First-principles data

Formula; Space group; System; Functional; Remark; Result; measured
vanadium dioxide; I41/amd, #141; -; PBE; -; "theoretical density 4.180 g/cm³; ⟨d_NN⟩ 1.923 angstrom; a-axis length 3.764 angstrom; c-axis length 9.301 angstrom; d_min(V–any atom) 1.923 angstrom"; VO2 (P21/c): density = 4.65 g/cm³ (specific gravity)
GaYBN3; P3m1, #156; -; r2SCAN; -; orientationally averaged effective hole mass (harmonic average) 0.603 m_e; -
Fe2Ni; Cmmm; -; PBE; -; "DOS within ~0.4 eV of E_F 1.051 states/eV per atom; spin polarisation in the vicinity of the Fermi level -43.71 %; highest spin magnetic moment among all atomic sites 2.567 Bohr magnetons; total energy with respect to the I4/mmm-ordered phase 25.90 meV/atom"; -
Pd2Ni2SiGe3; Pm, #6; (001)-plane biaxial strain: +3.6%; PBE; -; atomic volume 15 A^3/atom; -
Re2O4Cl5; P1, #1; -; r2SCAN+rVV10; doubtful; effective mass of electrons 4.38 m_e; -
CdHgSe2; P-4m2; -; PBE; -; "shear modulus (VRH average) 14.33 GPa; E_Hill 38.78 GPa; c11 68.00 GPa; c12 25.82 GPa; c13 38.65 GPa; c33 54.49 GPa"; -
NbMoS4; -; sheet, +3% uniaxial strain in its plane, at right angles to a shortest lattice vector; PW91; -; "DOS within ~0.2 eV of E_F 0.487 states/eV per atom; elastic strain energy 8.655 meV/atom; 2D uniaxial stress σ (positive in tension) 3.036 N/m"; -
Ti2PtAu; P4/mmm, #123; -; SCAN; -; calculated VBM–CBM gap 0.0 eV; -
CdZn3S2Se2; P3m1; -; r2SCAN; -; atomic volume 23 A^3/atom; -
YBa2Cu3O7; Pmmm; -0.5% biaxial strain in the (001) plane; PET-MAD-S 1.6 (machine-learned potential); -; atomic volume 13 A^3/atom; unstrained YBa2Cu3O7 (Pmmm): volume = 13.30 Å³/atom (diffraction)
AgAsO2; P4mm, #99; -; PBE+D3(BJ); -; atomic volume 13 A^3/atom; -
TlInNP; R3m, #160; at 6 GPa; PET-MAD-S 1.6 (machine-learned potential); -; atomic volume 20 A^3/atom; -
rhombohedral potassium niobate; R3m, #160; -; r2SCAN; doubtful; orientationally averaged effective hole mass (harmonic average) 1.691 m_e; -
calcium iodide; Pnnm, #58; -0.8% axial strain in the [010] direction; r2SCAN; -; atomic volume 42 A^3/atom; -
ScYAl2O6; R3, #146; -; PBE; -; atomic volume 11 A^3/atom; -
Ru3NiSi4; Pm, #6; -; PBEsol; -; mean bond length between the Ru site and its 10 nearest neighbours 2.609 angstrom; -
CsLaTi2S6; P-6m2, #187; -; LDA; doubtful: it includes the strain energy of another functional's geometry; formation enthalpy -1.6 eV/atom; -
CdZn2O3; Cm; -; PBE; -; calculated direct band gap 0.262 eV; -
Bi2AsPO8; C2; -; PBE; -; calculated direct band gap 3.566 eV; -
Sc2YN3; P-3m1, #164; -; LDA; -; formation enthalpy -2.3 eV/atom; -
Hf4ZrW3C8; Cm, #8; -; PBEsol; -; "a-axis length 20.83 angstrom; cell parameter along the b axis 3.185 angstrom; c-axis length 5.543 angstrom; theoretical density 13.18 g/cm³; ⟨d_NN⟩ 2.210 angstrom; ∠(a, c) of the conventional cell 95.37 degrees"; -
GeSi2O6; C222, #21; +0.8% axial strain in the [001] direction; PBE; doubtful: the differences between the cells may be largely numerical noise or rounding; orientationally averaged effective hole mass (harmonic average) 2.961 m_e; -
AgCu5Sn2; Pm, #6; -; PBEsol; -; "shortest center-to-vertex distance in the Sn coordination polyhedron 2.666 angstrom; largest Sn–ligand distance in the first coordination shell 2.961 angstrom"; -
W5Co3Pt2; P4/mmm, #123; -; MACE-MPA-0 (machine-learned potential); -; softest optical mode frequency at q = 0 (negative if unstable) 46.91 cm^-1; -